DFT-LDA run on ZrNb2CN2 in Immm finished: DOS within ~0.2 eV of EF = 0.394 states/eV per atom
PET-OMat-S+D3(BJ) (machine-learned potential) run on Cl4N2PSb in Cm finished: incompressibility = 9 GPa
DFT (PBEsol) run on GeIr3Si2Ti3 in P-6, -2% biaxial strain in the (0001) plane finished: computed electronic band gap = 0.00 eV
DFT-LDA run on VWSe4 in P-6m2 (remark: doubtful: it includes the strain energy of another functional's geometry) finished: enthalpy of formation = -0.66 eV/atom
EAM (force field) run on Co7Fe in Fmmm finished: lowest ω_opt(Γ) (< 0 if imaginary) = 117.9 cm^-1
rev-vdW-DF2 run on Ge2S5Sc2 in P-3m1 finished: hole conductivity effective mass (directional harmonic mean) = 0.559 mₑ
DFT (r2SCAN) run on hcp Al in P63/mmc finished: average volume per atom = 16.0 A^3/atom [lab value: Al (Fm-3m): volume = 16.41 Å³/atom (diffraction)]
DFT-LDA run on BNO2, ultrathin sheet, +1% uniaxial strain in its plane, at right angles to a shortest lattice vector, other dimensions held finished: energy difference ΔE with respect to the unstrained lattice = 0.595 meV per atom, uniaxial membrane stress (negative in compression) = 1.423 N/m
DFT-LDA run on 1T-Se2Ti in P-3m1 finished: average volume per atom = 20.0 A^3/atom [lab value: volume = 21.80 Å³/atom (diffraction)]
SevenNet-l3i5 (machine-learned potential) run on CN2Ta2Zr in Cm finished: Voigt–Reuss–Hill shear modulus = 96.22 GPa, VRH-averaged elastic modulus E = 255.4 GPa
DFT (r2SCAN) run on O5Ta2 in Cm finished: average electron effective mass = 2.28 mₑ
PBEsol+SOC run on Re2S3Se, ultrathin sheet, on the lattice of W2S3Se (remark: doubtful) finished: E_vac − EF = 4.43 eV
rev-vdW-DF2 run on HfSe3TeZr in P3m1, -1% biaxial strain in the (0001) plane finished: average volume per atom = 25.8 A^3/atom
DFT-LDA run on BaS in P63/mmc, started as NiAs type (remark: without LO-TO splitting) finished: highest-frequency Γ mode without LO–TO splitting = 236 cm^-1 [lab value: BaS (Fm-3m): highest zone-centre phonon = 150 cm⁻¹ (infrared reflection TO mode)]
SevenNet-l3i5 (machine-learned potential) run on CoNi3W8 in Pm-3m finished: average volume per atom = 16.0 A^3/atom
DFT (PBEsol) run on InPb2 in I4/mmm finished: average volume per atom = 28.8 A^3/atom
Stillinger-Weber (force field) run on Cd5SSe2Te2 in R3m finished: elastic modulus C44 = 24.46 GPa, Poisson's ratio (Hill) = 0.275, aggregate compressional wave velocity VP = 3.827 km s⁻¹, polycrystalline transverse sound velocity = 2.133 km s⁻¹, ΘD (elastic) = 229.0 K
PET-MAD-S 1.6 (machine-learned potential) run on AlBP2 in P-4m2 finished: incompressibility = 102 GPa
DFT (PBEsol) run on KLuO6Sn2 in Amm2, at 1.5 GPa finished: computed min. direct gap = 2.390 eV
DFT (PBE) run on zinc-blende SeZn, -1.2% uniaxial strain along [110] finished: average electron effective mass = 0.09 mₑ [lab value: unstrained SeZn (cubic, F-43m): electron mass = 0.16 m_e]
HSE06@PBE run on Al2AsP in R3m finished: computed electronic band gap = 2.05 eV
PET-MAD-S 1.6 (machine-learned potential) run on N6NbZr5 in C2/m finished: Voigt–Reuss–Hill shear modulus = 115.2 GPa, VRH-averaged elastic modulus E = 293.6 GPa, Poisson's ratio (Hill) = 0.274, aggregate compressional wave velocity VP = 7.113 km s⁻¹, polycrystalline transverse sound velocity = 3.966 km s⁻¹, ΘD (elastic) = 574.9 K
DFT (PBE) run on Co2Cu2As in P2 finished: average volume per atom = 12.9 A^3/atom
DFT (PBEsol) run on BaSrFeBiO6 in F-43m, at 4 GPa (remark: not the ground state) finished: average volume per atom = 13.3 A^3/atom